Calculated properties

* MgCdZn2O4 (space group P3m1): DFT (PBEsol) calculated minimum direct energy gap 0.455 eV
* Cu2CdO4 (space group I41/amd): DFT-LDA (remark: doubtful) lattice parameter c 11.01 Å
* tetragonal Cr1 N2 Nb1 (space group No. 123): revTPSS density of electronic states g(E) within roughly 0.2 eV on either side of the Fermi level 0.438 states/eV per atom, mean Fermi speed 6.125 10⁵ m/s, spin polarisation near the Fermi level 0.25 %, highest spin moment of any atom 2.378 μB
* tetragonal Al2 La3 O9 Ti1 (space group No. 123): DFT (PBE) (remark: doubtful: it includes the strain energy of another functional's geometry) heat of formation -3.21 eV per atom
* orthorhombic Nb2 O5 (space group No. 59): DFT (PBEsol) calculated minimum direct energy gap 2.836 eV; vs measured: Nb2 O5 (orthorhombic, Pbam): band gap 3.5 eV
* RuP2 (space group Pnnm), on the lattice of FeP2: DFT (PBEsol) average nearest-neighbour interatomic distance 2.152 Å, mean distance d_avg of the 6 nearest atoms from the Ru site 2.249 Å
* yuanjiangite (AuSn): PET-OMat-S (machine-learned potential) atomic volume 23.9 A^3/atom; vs measured: volume 22.35 Å³/atom (diffraction)
* tetragonal ordered Hf0.25Zr0.75O2 (space group No. 121): PW91 calculated minimum direct energy gap 4.238 eV
* rhombohedral Al6 Co1 Fe2 Nd3 (space group No. 166): DFT (PBE) lattice parameter along the a axis 5.533 Å, lattice parameter c 25.25 Å
* rhombohedral Hf2 N4 Ta1 Zr1 (space group No. 166): DFT (PBEsol) ρ 12.68 g/cm^3, average nearest-neighbour interatomic distance 2.224 Å, lattice parameter along the a axis 3.166 Å, lattice parameter c 31.01 Å, mean distance d_avg of the 6 nearest atoms from the Hf site 2.223 Å
* trigonal ordered Mg0.25Cd0.75O (space group No. 156): RPBE (remark: doubtful: it includes the strain energy of another functional's geometry) heat of formation -1.32 eV per atom
* monoclinic As1 Nb1 P1 (space group No. 8): DFT (PBEsol) minimum distance from Nb to its nearest neighbors 2.554 Å, longest Nb bond length in the first coordination shell 3.307 Å
* trigonal ordered InSb0.5As0.5 (space group No. 156): r2SCAN meta-GGA frequency of the lowest Γ-point optical mode (negative values denote imaginary frequencies) 29.33 1/cm
* beta-TaNO, biaxial ε∥ = -3%, (001) plane: DFT (PBE) orientationally averaged effective hole mass (harmonic average) 1.542 m0, total energy per atom referenced to zero strain 34.53 meV atom⁻¹, half-trace of the in-plane stress tensor (compression negative) -17.28 GPa
* trigonal Ga2 Pb1 (space group No. 164): LAK density of electronic states g(E) within roughly 0.2 eV on either side of the Fermi level 0.413 states/eV per atom, mean Fermi speed 12.16 10⁵ m/s
* rhombohedral Cd5 Sn1 (space group No. 155), (0001) plane strained biaxially by +2%, remaining dimensions unchanged: LAK calculated energy band gap 0.00 eV
* trigonal Cd6 S3 Se1 Te2 (space group No. 156), biaxial ε∥ = +1.5%, (0001) plane: DFT (PBE) lattice parameter along the a axis 4.453 Å, lattice parameter c 21.27 Å, ρ 5.023 g/cm^3, average nearest-neighbour interatomic distance 2.645 Å, minimum distance from Cd to its nearest neighbors 2.570 Å, longest Cd bond length in the first coordination shell 2.870 Å
* tetragonal ordered AlSb0.6As0.4 (space group No. 119): DFT (PBEsol) orientationally averaged effective hole mass (harmonic average) 0.184 m0
* orthorhombic ordered Hf0.4Ti0.6N (space group No. 71), biaxial ε∥ = -1.6%, (001) plane: r2SCAN meta-GGA density of electronic states g(E) within roughly 0.2 eV on either side of the Fermi level 0.351 states/eV per atom, total energy per atom referenced to zero strain 9.792 meV atom⁻¹, half-trace of the in-plane stress tensor (compression negative) -9.660 GPa
* tetragonal Al5 Cu1 Ni3 Rh1 (space group No. 99): revTPSS density of electronic states g(E) within roughly 0.2 eV on either side of the Fermi level 0.358 states/eV per atom
* Cd2Zn2Se3Te (space group Pmm2), +2.4% shear strain between [001] and [010]: revPBE calculated minimum direct energy gap 0.502 eV
* HfWSi4 (space group F222): DFT (PBE) density of electronic states g(E) within roughly 0.2 eV on either side of the Fermi level 0.283 states/eV per atom
* orthorhombic ordered AlTa0.5Nb0.5O4 (space group No. 30), biaxial ε∥ = +0.75%, (100) plane: DFT (PBEsol) calculated minimum direct energy gap 3.025 eV
* rhombohedral Mg1 N2 Si1 (space group No. 166): HSE06@PBE calculated energy band gap 5.55 eV; vs measured: Mg1 N2 Si1 (Pna21): band gap 5.6 eV (X-ray emission and absorption)
* orthorhombic As3 Ga1 In2 (space group No. 44), [001]–[100] shear strain: +6.75%: HSEsol (remark: doubtful: the gap is so narrow that the bands may be crossed or inverted) calculated minimum direct energy gap 0.068 eV
* monoclinic Co1 Fe3 S2 Se2 (space group No. 6): DFT (PBEsol) minimum distance from Co to its nearest neighbors 2.195 Å, longest Co bond length in the first coordination shell 2.618 Å
* In3Bi (space group Fm-3m): PBE+D3(BJ) density of electronic states g(E) within roughly 0.2 eV on either side of the Fermi level 0.548 states/eV per atom
* O1 Zn1: PBE+D4 elastic modulus C33 202.4 GPa, elastic modulus C44 35.10 GPa; vs measured: C33 211 GPa, C44 42.47 GPa (single crystal, 300 K)
* rhombohedral Sb2 Te3 (space group No. 166): CHGNet 0.3.0+D3(BJ) (machine-learned potential) (remark: without LO-TO splitting) top zone-centre optical mode 124 1/cm; vs measured: highest zone-centre phonon 165 cm⁻¹ (rhombohedral, Raman spectroscopy)
* hexagonal Hg1 Te1 (space group No. 194): WC (remark: doubtful: it includes the strain energy of another functional's geometry) total-energy difference E − E_P3221 107.6 meV atom⁻¹
* rhombohedral Ge2 Sb2 Te5 (space group No. 160): AM05 (remark: doubtful: it includes the strain energy of another functional's geometry) heat of formation -0.10 eV per atom; vs measured: Ge2 Sb2 Te5 (layered tetradymite-like, P-3m1): formation enthalpy -96.16 kJ/mol (298 K, silver-saturated, extrapolated from 455-505 K, EMF of galvanic cells)
* Ga3Te2S (space group P-3m1): LAK (remark: doubtful) density of electronic states g(E) within roughly 0.2 eV on either side of the Fermi level 0.402 states/eV per atom